1. AlNaSi (P4/nmm): PBE+D3(BJ) volume 20.0 Å^3/atom [experimental value: volume 21.03 Å³/atom (diffraction)]
2. hexagonal caesium manganese fluoride: PBE+U volume 17.8 Å^3/atom
3. HfLa$_2$BaO$_6$ (R32), under 6 GPa: DFT-PBEsol volume 16.2 Å^3/atom
4. ordered Sn$_{0.125}$Si$_{0.875}$ (R3): DFT-PBEsol volume 19.3 Å^3/atom
5. cubic Laves phase Zn$_2$Hf: DFT-PBEsol volume 15.8 Å^3/atom [experimental value: volume 16.34 Å³/atom (diffraction)]
6. CuNi2O4 (Fd-3m): DFT-PBEsol volume 9.4 Å^3/atom
7. MoHfN (P3m1): PET-OMAD-S (machine-learned potential) volume 13.4 Å^3/atom
8. AgCu2Sn (R3m), at 4 GPa: DFT-PBEsol volume 15.0 Å^3/atom
9. SnGeS2 (P4/mmm): DFT-PBEsol volume 21.4 Å^3/atom
10. InAg$_2$ (Cm), +2.4% (001) biaxial strain: DFT-PBE volume 20.2 Å^3/atom
11. ordered MoS$_{1.75}$Se$_{0.25}$ (P3m1), -3% (0001) biaxial strain: PBE+D3(BJ) volume 16.7 Å^3/atom
12. PbMg$_7$Se$_6$Te$_2$ (Amm2), +2.4% uniaxial strain parallel to [001]: PBE+D3(BJ) volume 29.8 Å^3/atom